Calculated properties

compound  space group  case  functional  volume [Å³/atom]  experiment
Be3Zn3S5Se  No. 156  (0001) in-plane biaxial strain of +1%  DFT (PBEsol)  17.4  -
BeZnO2  I-42d  +1.5% biaxial strain in the (100) plane  DFT (r2SCAN)  9.1  -
Cd2SeTe  Pmm2  -  DFT (PBEsol)  31.0  -
Hf4AlPC2  P-6m2  -  r²SCAN+SOC  15.8  -
Cd6Se5Te  No. 156  -  PET-MAD-S 1.6 (machine-learned potential)  29.9  -
CsNbF3  No. 221  -  SevenNet-l3i5 (machine-learned potential)  18.1  -
K2CsOBr  No. 123  -  DFT-LDA  29.1  -
LaRuCuB2  No. 119  -  PET-OMat-S (machine-learned potential)  14.7  -
AgAuBr2Cl2  No. 2  -  rVV10  26.3  -
TaWMo4  No. 65  -  hybrid DFT (HSE06)  15.8  -
L12 TiIr3  Pm-3m  -1% biaxial strain in the (001) plane  hybrid DFT (HSE06)  13.9  unstrained TiIr3 (Pm-3m): volume = 14.36 Å³/atom (diffraction)
GeZr3C3Sn  No. 25  -  rVV10  19.4  -
In2Al3P3Sb2  No. 160  -  PET-OMAD-S (machine-learned potential)  25.5  -
BaZrN2  No. 122  -  SCAN  19.4  -
ZrTi2Ni3Si3  P3m1  +1.5% biaxial strain in the (0001) plane  DFT (PBEsol)  14.9  -
Pb5CdSe6  No. 12  -  DFT-LDA  26.2  -
Ga4CO4  No. 36  -  SevenNet-0+D3(BJ) (machine-learned potential)  13.9  -
Rb5BrI4  No. 139  -  PBEsol+D3(BJ)  43.8  -
FeIr4  R-3m  -  SevenNet-l3i5 (machine-learned potential)  13.8  -
CsCl2  C2/m  -  DFT (r2SCAN)  39.5  -
Cs3RbAu2P2  No. 6  (001) in-plane biaxial strain of +3%  r²SCAN-L  34.9  -
2H-WS2  P63/mmc  at 6 GPa  r²SCAN+rVV10  16.6  WS2 (P63/mmc) at ambient pressure: volume = 17.68 Å³/atom (diffraction)
Ir10CoNi  I4/mmm  -  optPBE-vdW  14.2  -
Ag2In2SeSTe2  No. 1  -  DFT (r2SCAN)  29.9  -